First-principles data

PBE run on fcc Ti finished: C44 = 59.64 GPa, ν_VRH = 0.348, polycrystalline P-wave velocity = 5.892 km s⁻¹, transverse acoustic velocity v_T in polycrystalline form = 2.845 km s⁻¹, elastic-constant Debye temperature T_D = 368.1 K [observed: Ti (P63/mmc): Poisson's ratio 0.31 (polycrystal, 298 K), longitudinal speed of sound 6070 m/s (298 K); Ti (hcp, P63/mmc): transverse speed of sound 3092 m/s (polycrystal); Ti (phase not stated): Debye temperature 420 K (mostly from low-temperature calorimetry)]
PET-OMAD-S (machine-learned potential) run on Sc3YAs4 [#166] finished: C44 = 68.18 GPa, ν_VRH = 0.243, polycrystalline P-wave velocity = 5.388 km s⁻¹, transverse acoustic velocity v_T in polycrystalline form = 3.141 km s⁻¹, elastic-constant Debye temperature T_D = 377.2 K
PET-OMat-S (machine-learned potential) run on SrTiNi2P2 [R3m] finished: C44 = 33.16 GPa, ν_VRH = 0.303, polycrystalline P-wave velocity = 5.492 km s⁻¹, transverse acoustic velocity v_T in polycrystalline form = 2.917 km s⁻¹, elastic-constant Debye temperature T_D = 374.8 K
MACE-MPA-0 (machine-learned potential) run on Bi4Au2YNd [#99] finished: C44 = 17.26 GPa
MACE-MPA-0 (machine-learned potential) run on Fe3TeO6 [#146] finished: C44 = 36.75 GPa, ν_VRH = 0.298, polycrystalline P-wave velocity = 5.061 km s⁻¹, transverse acoustic velocity v_T in polycrystalline form = 2.715 km s⁻¹, elastic-constant Debye temperature T_D = 395.7 K
r2SCAN run on InCa2Li [#225] finished: C44 = 32.02 GPa, ν_VRH = 0.202, polycrystalline P-wave velocity = 4.495 km s⁻¹, transverse acoustic velocity v_T in polycrystalline form = 2.747 km s⁻¹, elastic-constant Debye temperature T_D = 294.9 K
PET-OMat-S (machine-learned potential) run on Zn2CdMg3Se6 [#156] finished: C44 = 15.45 GPa, ν_VRH = 0.330, polycrystalline P-wave velocity = 4.147 km s⁻¹, transverse acoustic velocity v_T in polycrystalline form = 2.090 km s⁻¹, elastic-constant Debye temperature T_D = 234.6 K
PET-OMAD-S (machine-learned potential) run on VInZn2As4 [#82] finished: C44 = 17.89 GPa
SevenNet-l3i5 (machine-learned potential) run on Al2LuScO6 [#164] finished: C44 = 132.8 GPa
PBEsol run on L12 ScIr3 [Pm-3m] finished: C44 = 184.7 GPa, ν_VRH = 0.298, polycrystalline P-wave velocity = 5.054 km s⁻¹, transverse acoustic velocity v_T in polycrystalline form = 2.711 km s⁻¹, elastic-constant Debye temperature T_D = 366.9 K
SevenNet-0 (machine-learned potential) run on In7PAs6 [#160] finished: C44 = 15.95 GPa
PET-MAD-S 1.6 (machine-learned potential) run on AgInTe2 [R3m] finished: C44 = 5.83 GPa
PBE run on Al2NiRu [#225] finished: C44 = 114.4 GPa, ν_VRH = 0.297, polycrystalline P-wave velocity = 6.534 km s⁻¹, transverse acoustic velocity v_T in polycrystalline form = 3.513 km s⁻¹, elastic-constant Debye temperature T_D = 499.0 K
SevenNet-l3i5 (machine-learned potential) run on MoV2TaCN3 [#156] finished: C44 = 100.2 GPa
PBE run on Al2AsBi [#156] (remark: doubtful) finished: C44 = 21.91 GPa, ν_VRH = 0.292, polycrystalline P-wave velocity = 4.028 km s⁻¹, transverse acoustic velocity v_T in polycrystalline form = 2.185 km s⁻¹, elastic-constant Debye temperature T_D = 238.4 K
PET-OMAD-S (machine-learned potential) run on Ti4HfCN4 [R3m] finished: C44 = 194.3 GPa, ν_VRH = 0.231, polycrystalline P-wave velocity = 7.991 km s⁻¹, transverse acoustic velocity v_T in polycrystalline form = 4.725 km s⁻¹, elastic-constant Debye temperature T_D = 727.0 K
PET-MAD-S 1.6 (machine-learned potential) run on ScH2F [#123] finished: C44 = 15.66 GPa, ν_VRH = 0.295, polycrystalline P-wave velocity = 7.229 km s⁻¹, transverse acoustic velocity v_T in polycrystalline form = 3.900 km s⁻¹, elastic-constant Debye temperature T_D = 522.5 K
PET-OMat-S (machine-learned potential) run on Y2SbBi [#166] finished: C44 = 42.58 GPa, ν_VRH = 0.271, polycrystalline P-wave velocity = 3.639 km s⁻¹, transverse acoustic velocity v_T in polycrystalline form = 2.039 km s⁻¹, elastic-constant Debye temperature T_D = 215.5 K
MACE-MPA-0+D3(BJ) (machine-learned potential) run on ordered InTe0.5Se0.5 [#160] finished: C44 = 7.55 GPa, ν_VRH = 0.294
MACE-MPA-0 (machine-learned potential) run on ordered In0.5Ga0.25Al0.25Sb [#156] finished: C44 = 18.89 GPa
PET-OMat-S (machine-learned potential) run on MgHgS2 [P-4m2] finished: C44 = 25.72 GPa, ν_VRH = 0.349, polycrystalline P-wave velocity = 3.963 km s⁻¹, transverse acoustic velocity v_T in polycrystalline form = 1.908 km s⁻¹, elastic-constant Debye temperature T_D = 218.7 K
PET-OMat-S (machine-learned potential) run on Al2PtTa [#139] finished: C44 = 12.58 GPa, ν_VRH = 0.438, polycrystalline P-wave velocity = 4.148 km s⁻¹, transverse acoustic velocity v_T in polycrystalline form = 1.379 km s⁻¹, elastic-constant Debye temperature T_D = 185.6 K
r2SCAN run on L12 Al3Zr [#221] finished: C44 = 82.45 GPa, ν_VRH = 0.227, polycrystalline P-wave velocity = 7.088 km s⁻¹, transverse acoustic velocity v_T in polycrystalline form = 4.215 km s⁻¹, elastic-constant Debye temperature T_D = 540.2 K [observed: Al3Zr (I4/mmm): Poisson's ratio 0.19 (single crystal), Debye temperature 575 K (from elastic constants, from measured room-temperature elastic constants)]
PET-OMAD-S (machine-learned potential) run on VMoTa2C4 [#166] finished: C44 = 202.0 GPa, ν_VRH = 0.276, polycrystalline P-wave velocity = 6.797 km s⁻¹, transverse acoustic velocity v_T in polycrystalline form = 3.784 km s⁻¹, elastic-constant Debye temperature T_D = 578.0 K